| Compound | Space group | observed | Theory | Cell volume per atom [A^3/atom] |
|---|---|---|---|---|
| monoclinic Ca1 Mg1 O4 Si1 | C2/c | Ca1 Mg1 O4 Si1 (Pnma): volume = 12.20 Å³/atom (diffraction) | r²SCAN | 11.2 |
| tetragonal Ac1 As2 Mn1 | P4/nmm | - | r²SCAN | 23.9 |
| orthorhombic B3 Mo2 Pd1 | Cmcm | - | r²SCAN | 10.3 |
| K2S | Fm-3m | volume = 33.65 Å³/atom (diffraction) | HSEsol | 32.8 |
| orthorhombic Ag1 Br6 Mn1 Sb1 | Pnn2 | - | r2SCAN+U+rVV10 | 28.7 |
| trigonal F6 Li5 Na1 | P3̄m1 | - | r²SCAN | 8.6 |
| hexagonal Cl3 Er1 | P6₃/mcm | - | vdW-DF3-opt2 | 29.1 |
| MgCuAlH6 | P42nm | - | r²SCAN | 8.6 |